{"formula": "Mn-Al-Sn compound MnAlSn", "sg": "#107", "xc": "BEEF-vdW", "remark": "without LO-TO splitting", "ω_max(Γ) [cm^-1]": 355}
{"formula": "NaInF2Cl2", "sg": "P4/mmm", "xc": "HSE06+BSE", "median optical excitation energy [eV]": 8.025}
{"formula": "ordered HfRhAs0.5P0.5", "sg": "#115", "xc": "r2SCAN meta-GGA", "remark": "doubtful", "⟨ε_∞⟩": 15.18, "n_∞ (orientational average)": 3.896}
{"formula": "In2Ga5P3As4", "sg": "#160", "xc": "r2SCAN meta-GGA", "ΔH_f [eV per atom]": -0.43}
{"formula": "RbLiCd3O4 (rubidium lithium cadmium oxide)", "sg": "#8", "case": "+1% uniaxial strain parallel to [010]", "xc": "MACE-MPA-0 (machine-learned potential)", "E(ε) − E(0) [meV atom⁻¹]": 0.330, "uniaxial stress (tension positive) [GPa]": 0.640}
{"formula": "Sc2CuAgSe4", "sg": "Cm", "xc": "DD-RSH-CAM", "calculated electronic band gap [eV]": 2.18}
{"formula": "2H-Ge", "case": "+1% uniaxial strain parallel to [1-100]", "xc": "optB88-vdW", "remark": "without LO-TO splitting", "ω_max(Γ) [cm^-1]": 271, "expt.": "unstrained Ge (4-layer polytype, P63/mmc): highest zone-centre phonon 299 cm⁻¹ (powder, Raman)"}
{"formula": "Y-Co-Zn compound Y3CoZn2", "sg": "#123", "xc": "HSE06 hybrid DFT", "bulk modulus B [GPa]": 63}